DFT results

Ag2CdGeS4 (space group #82), (001) plane strained biaxially by +0.75% by SCAN => theoretical Eg (direct) 1.181 eV; vs experiment: unstrained Ag2CdGeS4 (Pna21): optical gap 2.32 eV (at an unstated temperature, by diffuse reflectance spectroscopy)